Computed values

According to MEAM (force field), MnFe₂Co [P4mm, no. 99] (remark: doubtful: it relaxed to a cell whose proportions differ from the given one's by over 8%) has a volume per atom of 12 Å³ per atom.
According to HSE06@PBE, ordered Cd₀.₂₅Zn₀.₇₅O [P3m1, no. 156] has a calculated smallest valence-to-conduction band gap at the same k-point of 1.729 eV. Experiment gives Cd0.25Zn0.75O (alloy, P63mc) a band gap of 2.46 eV (film, near-band-edge luminescence).
At the r2SCAN+D4 level, ordered GaTe₀.₅Se₀.₅ [P6̄m2, no. 187] shows a volume per atom of 28 Å³ per atom.
At the r2SCAN+D3(BJ)-ATM level, Se_S× in ordered Mg₀.₅Cd₀.₅S₀.₅Se₀.₅ [P3m1, no. 156] (36-atom supercell, elemental reference states) shows an energy of formation of 0.4 eV.
According to DFT (r2SCAN), Pb₂SnSeTe₂ [Cm, no. 8] has a volume per atom of 33 Å³ per atom.
At the DFT (PBE) level, V_Sc× in ordered Sc₀.₅In₀.₅N [R3̄m, no. 166] (cell size N_atoms = 32) shows a mean outward displacement of first-shell atoms from the defect site of 0.141 Å and a maximum change in position of a host atom of 0.142 Å.
According to PET-OMAD-S (machine-learned potential), MoW₂O₉ [Cmmm, no. 65] (remark: doubtful: the cell and its end members may not have kept one structure) has a formation energy referenced to the P6/mmm phases of WO₃ and MoO₃ of 1.268 meV per atom.
According to hybrid DFT (HSE06), AlSb has a calculated widest band gap in the vicinity of the Fermi level of 1.894 eV and a calculated energy gap between occupied and unoccupied states of 1.894 eV. In experiments on AlSb (F-43m), the band gap is 1.6 eV (300 K).